Calculated properties

Task: estimate the WC result for chalcopyrite copper thiogallate(110) surface (7.5 Å film).
Answer: electron affinity χ 3.9 eV

Task: estimate the LDA result for NiZnS4(010) surface (P2_1/c, no. 14) (8.6 Å film).
Answer: surface energy γ 0.6 J/m²

Q: What does PBE+D3(BJ) give for a sheet of SnPtS2Se2 (Pm) (2 layers)?
A: The hole conductivity effective mass (directional harmonic mean) is 0.460 m₀.

Q: What does PBEsol give for a two-dimensional crystal of niobium(IV) selenide (under +0.5% of biaxial strain in its plane)?
A: The electron work function is 5.6 eV.

Task: estimate the PBE+D3(BJ) result for a two-dimensional crystal of bulk Janus 3R-MoSSe (2 layers).
Answer: cleavage energy 0.6 J/m²

Q: What does PBE give for Au substituting for Cd in CdZnSe2 (R3m) (1 in 7) (remark: doubtful: the moment doesn't fit the electron count, so bands are partly filled on this k-mesh)?
A: The total magnetic moment per cell is 0.723 Bohr magnetons and the largest on-site spin moment is 0.141 Bohr magnetons.

Task: estimate the LDA result for a neutral interstitial boron atom in C49 zirconium disilicide (30-atom cell).
Answer: DOS within ~0.4 eV of E_F 0.374 states/eV per atom

Task: estimate the PBE result for GaAlNP (R3m, no. 160).
Answer: lattice parameter a 3.547 Å, cell length c 17.54 Å, volumetric mass density 3.694 g/cm^3, average nearest-neighbour interatomic distance 2.050 Å and mean separation ⟨d⟩ between phosphorus and its 4 closest neighbors 2.299 Å

Q: What does PBEsol give for a silicon-on-gallium substitution (site 1 of 3) in ordered Ga0.75Al0.25N (Pm, no. 6) (1 in 12)?
A: The ΔE_sub is 0.3 eV.

Q: What does MACE-MPA-0 (machine-learned potential) give for a neutral C vacancy (next to 6 Nb) in TaNbC2 (P-6m2) (32-atom cell, from the pure elements)?
A: The formation enthalpy is 0.5 eV.

Task: estimate the PBEsol result for a bismuth-on-germanium substitution in ordered Ge0.25Si0.75O2 (Immm, no. 71) (1 in 4).
Answer: largest on-site spin moment 0.134 Bohr magnetons

Task: estimate the WC result for a (010) slab of PdNiGeSi (about 12 Å thick (on the ordered crystal's own axes), with Pt for the outermost Ge).
Answer: theoretical energy band gap 0.0 eV

Q: What does PET-OMat-S (machine-learned potential) give for Cu5Zn (P-3m1, no. 164)?
A: The E_f is 0.0 eV per atom.

Task: estimate the PBEsol result for hcp technetium(10-10) surface (14.1 Å film) (remark: doubtful).
Answer: DOS within ~0.2 eV of E_F 1.046 states/eV per atom

Task: estimate the rev-vdW-DF2 result for a sheet of Ge4SSeTe2 (Pm) (1 layer) (remark: doubtful).
Answer: effective mass of electrons 0.40 m₀

Q: What does r2SCAN give for LuYO3 (Cm, no. 8)?
A: The volumetric mass density is 7.747 g/cm^3, the average nearest-neighbour interatomic distance is 2.198 Å, the lattice parameter a is 12.96 Å, the b-axis lattice constant is 3.440 Å, the cell length c is 6.718 Å and the β (conventional cell) is 116.8 degrees.

Q: What does PBE give for AuCuSn2(001) surface (Pnnm, no. 58) (8.7 Å film)?
A: The electron work function is 4.4 eV.

Q: What does r²SCAN+D3(BJ) give for a two-dimensional crystal of α-anhydrous magnesium chloride (2 layers)?
A: The hole conductivity effective mass (directional harmonic mean) is 6.306 m₀.

Task: estimate the PBE result for HfPtSi (F-43m).
Answer: theoretical largest energy gap near the Fermi level 1.267 eV and theoretical energy of the lowest unoccupied state relative to the highest occupied state 1.267 eV

Q: What does SevenNet-l3i5 (machine-learned potential) give for ZnInAlO4 (R3m)?
A: The volume is 12 Å3/atom.

Experimentally, In0.5Al0.5P (alloy, F-43m) has a smallest direct gap of 2.69 eV (film, 5 K).
Q: What does HSE06@PBE give for ordered In0.5Al0.5P (Pmc2_1, no. 26)?
A: The theoretical E_g (direct) is 2.431 eV.

Task: estimate the PBEsol result for a gallium-on-carbon substitution (site 1 of 3) in C3GeSi6 (Cm, no. 8) (1 in 9).
Answer: ΔE_sub 0.6 eV

Q: What does PBEsol give for an aluminum-on-silicon substitution (site 2 of 5) in SnSi5C6 (P3m1, no. 156) (1 in 20)?
A: The lattice parameter a is 3.165 Å, the cell length c is 15.66 Å, the average nearest-neighbor distance at the 4-coordinate dopant site is 2.000 Å and the relative variation of the volume per atom is 0.514 %.

Q: What does PBEsol give for Ti2GaAs3 (P-6m2, no. 187)?
A: The DOS within ~0.4 eV of E_F is 0.513 states/eV per atom.